Crystal & Space group & Theory & Remark & Result & experiment \\
\hline
C14 Fe$_{2}$Sc & P6$_{3}$/mmc & r2SCAN+rVV10 & - & binding energy per atom relative to free atoms 4.83 eV atom⁻¹ & - \\
zinc-blende HgSe & F-43m & r2SCAN+D3 & - & C$_{33}$ 61.4 GPa; C$_{44}$ 20.6 GPa; C$_{66}$ 20.6 GPa & C44 = 22.7 GPa (ultrasonic wave velocities) \\
zinc-blende GaAs & - & LAK & - & rigidity modulus μ of the isotropic aggregate 50.5 GPa; isotropic Young's modulus 120 GPa; aggregate Poisson's ratio 0.193; C$_{11}$ 114 GPa; C$_{12}$ 41.0 GPa; C$_{13}$ 41.0 GPa & shear modulus = 48.7 GPa, Young's modulus = 116 GPa, Poisson's ratio = 0.25, C11 = 118.77 GPa (β-ZnS type, single crystal, 298 K), C12 = 53.72 GPa (β-ZnS type, single crystal, 298 K) \\
rutile MnF2 & P42/mnm & B3LYP & - & Debye temperature θ$_{D}$ 398 K & Debye temperature = 397.5 K (rutile, 298 K, from elastic constants, from Hill average sound velocities at room temperature, ultrasonic pulse) \\
monoclinic KSi$_{2}$P$_{3}$ & C2/c & PBE & - & unit-cell parameter a 10.216 angstrom; b-axis lattice constant 10.216 angstrom; lattice parameter c 21.372 angstrom; crystallographic angle β 96.86 deg & - \\
monoclinic W$_{2}$YbKO$_{8}$ & - & HSE06+D3 & - & theoretical minimum direct energy gap 4.88 eV & - \\
calcite-type FeBO$_{3}$ & R-3c & B3LYP & - & theoretical minimum direct energy gap 3.52 eV & - \\
baddeleyite-type HfO$_{2}$ & - & r²SCAN & - & binding energy per atom relative to free atoms 7.85 eV atom⁻¹ & cohesive energy = 7.6959 eV per atom (monoclinic, 0 K) \\
cubic spinel In$_{2}$CdO$_{4}$ & - & r2SCAN+rVV10 & - & mean atomic volume 13.8 Å^3/atom & volume = 13.75 Å³/atom (diffraction) \\
orthorhombic CdTmCsTe$_{3}$ & Cmcm & r2SCANh & 4f levels left out & theoretical E$_{g}$ 2.43 eV & band gap = 2.01 eV (orthorhombic) \\
BeAlSiO4(OH) & P21/c & PBE+D3 & - & theoretical E$_{g}$ 5.55 eV & - \\
alpha-Sm & - & MS2 & - & speed of sound for longitudinal waves 3.02 km/s; S-wave velocity V$_{S}$ 1.77 km/s; Debye temperature θ$_{D}$ 183 K & longitudinal speed of sound = 2.875 km/s (293 K), transverse speed of sound = 1.618 km/s (293 K), Debye temperature = 169 K (low-temperature limit) \\
Fe2P-type Pd$_{2}$Ge & - & PBE0 & - & ΔH$_{f}$ -0.71 eV atom⁻¹ & - \\
pyrite-type OsS2 & Pa-3 & r²SCAN & - & binding energy per atom relative to free atoms 5.17 eV atom⁻¹ & cohesive energy = 5.19 eV per atom \\
monoclinic W$_{2}$LuKO$_{8}$ & - & vdW-DF2 & without LO-TO splitting & top zone-centre optical mode 875 1/cm & - \\
tetragonal ZnEu$_{2}$Ge$_{2}$OS$_{6}$ & P-42$_{1}$m & PBE & - & unit-cell parameter a 9.444 angstrom; lattice parameter c 6.173 angstrom & a = 9.397, c = 6.159 Å (powder XRD) \\
orthorhombic ZrCuRbS$_{3}$ & Cmcm & r²SCAN & - & mean atomic volume 22.7 Å^3/atom & - \\
cubic Eu$_{3}$S$_{4}$ & I-43d & vdW-DF2 & - & unit-cell parameter a 8.838 angstrom & a = 8.527 Å (Th3P4 type) \\
zinc-blende AlN & - & vdW-DF-cx & - & mean atomic volume 10.6 Å^3/atom & AlN (P63mc): volume = 10.43 Å³/atom (diffraction) \\
cubic Hf$_{3}$N$_{4}$ & I-43d & optB88-vdW & - & rigidity modulus μ of the isotropic aggregate 127 GPa; isotropic Young's modulus 322 GPa; aggregate Poisson's ratio 0.265; C$_{11}$ 419 GPa; C$_{12}$ 133 GPa; C$_{13}$ 133 GPa & - \\
cubic Lu$_{2}$O$_{3}$ & - & PBE0 & - & ΔH$_{f}$ -3.69 eV atom⁻¹ & formation enthalpy = -449 kcal/mol \\
Ni3TeO6 & R3 & r2SCAN+D4 & - & theoretical minimum direct energy gap 1.81 eV & optical gap = 2.6 eV (roughly, the onset of strong interband transitions, at 4.2 and 300 K, from optical transmittance, on a single crystal) \\
B2 GaRu & - & MS2 & - & ΔH$_{f}$ -0.35 eV atom⁻¹ & formation enthalpy = -70.8 kJ/mol (powder, high-temperature direct synthesis calorimetry) \\
monoclinic Rb$_{2}$Zn$_{3}$Se$_{4}$O$_{12}$ & P2$_{1}$/c & optB88-vdW & - & mean atomic volume 17.3 Å^3/atom & volume = 17.32 Å³/atom (293 K, diffraction) \\
body-centered cubic Ag$_{3}$PO$_{4}$ & - & RPBE & - & unit-cell parameter a 6.229 angstrom & a = 6.01 Å (H2_1, diffraction) \\
tetragonal InTlSe$_{2}$ & I4/mcm & PBE & - & B$_{0}$ 22 GPa & - \\
spinel CdFe2O4 & Fd-3m & RPBE & - & ΔH$_{f}$ -1.04 eV atom⁻¹ & formation enthalpy = -1069.8 kJ/mol \\
hexagonal Pt$_{2}$B & P6$_{3}$/mmc & revPBE & - & mean atomic volume 13.2 Å^3/atom & - \\
titanite-type CaSi$_{2}$O$_{5}$ & - & HSE06+D3, Reuss's bound, as under hydrostatic pressure & - & B$_{0}$ 180 GPa & bulk modulus = 178.2 GPa (single crystal, single-crystal X-ray diffraction to 5.9 GPa) \\
hexagonal CuH & P6$_{3}$mc & vdW-DF3-opt2 & - & mean atomic volume 8.0 Å^3/atom & volume = 8.36 Å³/atom (diffraction) \\
body-centered cubic V & - & MS2 & - & C$_{33}$ 270 GPa; C$_{44}$ 3.0 GPa; C$_{66}$ 3.0 GPa & C44 = 43 GPa (bcc) \\
CeOs4P12 & Im-3 & r²SCAN & - & unit-cell parameter a 8.090 angstrom & a = 8.063 Å (X-ray diffraction) \\